Calculated properties

HSE06@PBE run on NaY3S3TeSe (P-6) finished: theoretical min. direct gap = 2.160 eV
GLLB-SC run on antimony triiodide (SbI3), ultrathin sheet, -0.8% in-plane biaxial strain finished: theoretical min. direct gap = 3.614 eV
HSE06@PBE run on cubic perovskite lanthanum aluminate, (001) in-plane biaxial strain of +1.6% finished: theoretical min. direct gap = 5.124 eV [measured: unstrained LaAlO3 (R-3c): band gap = 5.6 eV (single crystal, optical measurement)]
HSE06+D3(BJ) run on TiSiN2O (Cc) finished: theoretical min. direct gap = 3.812 eV
HSE06 run on Sr2PbHfO6 (Fm-3m) finished: theoretical min. direct gap = 4.208 eV
PBE+D3 run on BiSbTe3 (R3m) (remark: doubtful: the gap is so narrow that the bands may be crossed or inverted) finished: theoretical min. direct gap = 0.069 eV
HSEsol run on SbVC2, ultrathin sheet finished: theoretical min. direct gap = 1.978 eV
LDA run on wurtzite CdS (P63mc) finished: theoretical min. direct gap = 0.880 eV [measured: band gap = 2.45 eV (298 K)]
PBEsol0 run on antiperovskite Ca3PbO (Pm-3m), +2% uniaxial strain along [110], other dimensions held finished: theoretical min. direct gap = 0.345 eV
HSE06@PBE run on Mg2CdHgTe4 (Cm), (001) in-plane biaxial strain of +0.75% finished: theoretical min. direct gap = 1.735 eV
HSE06 run on PbTiN2 (P4/nmm) finished: theoretical min. direct gap = 1.205 eV
r2SCAN+rVV10 run on Sr3Zr2O7 (I4/mmm), using the Sr3Ru2O7 cell parameters finished: theoretical min. direct gap = 4.076 eV
GW (G0W0@PBE) run on cubic perovskite calcium titanate, P = 1.5 GPa finished: theoretical min. direct gap = 3.887 eV [measured: CaTiO3 (orthorhombic perovskite, Pnma) at ambient pressure: smallest direct gap = 3.5 eV (Gamma-Gamma, approximate)]
HSE06 run on YScGaN3 (P3m1), (0001) in-plane biaxial strain of -3.6% finished: theoretical min. direct gap = 2.585 eV
LDA run on Hf5S8Se2 (P-3m1) finished: theoretical min. direct gap = 1.138 eV
PBE0@PBE run on In5Al3P7As (Cm), (001) in-plane biaxial strain of +3% finished: theoretical min. direct gap = 2.434 eV